Benchmark for B20 CoGe (P213)

Lattice constant a
- calculated, PBE: 4.636 Å
- calculated, r2SCAN: 4.579 Å
- calculated, LDA: 4.525 Å
- calculated, PBEsol: 4.568 Å
- measured: 4.631 Å (cubic B20 (FeSi type), powder, earlier published value)

Band gap
- calculated, HSE06: 0.00 eV
- calculated, rSCAN: 0.00 eV
- calculated, PBEsol: 0.00 eV
- calculated, vdW-DF: 0.00 eV
- calculated, rVV10: 0.00 eV
- calculated, vdW-DF-cx: 0.00 eV
- calculated, LAK: 0.00 eV
- calculated, PBE: 0.00 eV
- calculated, LDA: 0.00 eV
- calculated, HSE03: 0.00 eV
- calculated, PBE0: 0.00 eV
- calculated, r2SCAN: 0.00 eV
- calculated, PW91: 0.00 eV
- calculated, HISS: 0.00 eV
- measured: 0 eV (metallic, no gap)

Debye temperature
- calculated, PET-OMAD-S (machine-learned potential): 436.7 K
- calculated, PBEsol: 450.5 K
- calculated, r2SCAN: 439 K
- calculated, LDA: 465.8 K
- measured: 403 K (calorimetric, T^3 term of the low-temperature heat capacity)